DFT results

According to DFT-r2SCAN, RhOsLa₂Si₄ in Amm2 has a volume of 19.1 Å^3/atom.

According to MACE-MPA-0 (machine-learned potential), Cu₄Ag₃Pt in Pmm2 (+1.5% biaxial strain in the (100) plane) has a volume of 14.9 Å^3/atom.

As measured, CsPbBr3 (Pnma) has a volume of 39.83 Å³/atom (diffraction). At the BEEF-vdW level, orthorhombic cesium lead bromide shows a volume of 41.7 Å^3/atom.

At the PET-OMat-S (machine-learned potential) level, Al₃PAs₂ in P-3m1 shows a volume of 17.8 Å^3/atom.

At the SevenNet-0 (machine-learned potential) level, RuYbSe₃ in Pnma (remark: doubtful: it relaxed to a cell whose proportions differ from the given one's by over 8%) shows a volume of 20.1 Å^3/atom.

According to PET-OMat-S (machine-learned potential), Ru2Co3Ni in Pm (at 3 GPa) has a volume of 11.7 Å^3/atom.

According to MACE-MPA-0 (machine-learned potential), InAg₄ in R-3m has a volume of 19.4 Å^3/atom.

When C20H8N2S4 (P21/c) at ambient pressure is measured, the volume is 11.75 Å³/atom (173 K, diffraction). According to rVV10, C₂₀H₈N₂S₄ in P2₁/c (at 1 GPa) has a volume of 10.9 Å^3/atom.

According to DFT-r2SCAN, Co₈Pt in I4/mmm has a volume of 11.4 Å^3/atom.

Experiment gives NiLa2O4 (I4/mmm) a volume of 13.61 Å³/atom (diffraction). According to DFT-r2SCAN, NiLa₂O₄ in I4/mmm has a volume of 13.4 Å^3/atom.

At the PET-OMat-S (machine-learned potential) level, LiGe₆ in Cmcm shows a volume of 23.0 Å^3/atom.

According to DFT-r2SCAN, Ag₂SiSe₃ in P2₁/c has a volume of 24.4 Å^3/atom.